formula, space group, case, theory, remark, "calculated direct gap E_g,dir [eV]", experimental value
Re₃Te₂Se₂Br, -, "atomically thin sheet, +0.5% in-plane biaxial strain", HSE06@PBE, -, 1.753, -
Zn₆MoWN₈, "Pm, #6", biaxially strained by +1.5% in the (010) plane, HSE06@PBE, -, 3.925, -
BaSrHf2O6, Fm-3m, -0.8% biaxial strain in the (110) plane, DFT (PBEsol), -, 3.551, -
In₃Ga₂AlN₆, "P3m1, #156", -, PW91, -, 0.207, -
SiSSe, "P3m1, #156", sheared by +1.5% between the [1-100] and [0001] axes, PBE+D3(BJ), -, 1.445, -
Li2TaNbO6, R3, "+3% biaxial strain in the (0001) plane, other dimensions held", HSE06@PBE, -, 5.942, -
zinc-blende AlP, F-43m, +0.8% biaxial strain in the (001) plane, hybrid DFT (HSE06), -, 3.871, unstrained AlP (F-43m): smallest direct gap 3.62 eV (experimental value from Madelung's handbook)
PbZnSSe, Pmm2, -, DFT (PBE), doubtful: the gap is so narrow that the bands may be crossed or inverted, 0.551, -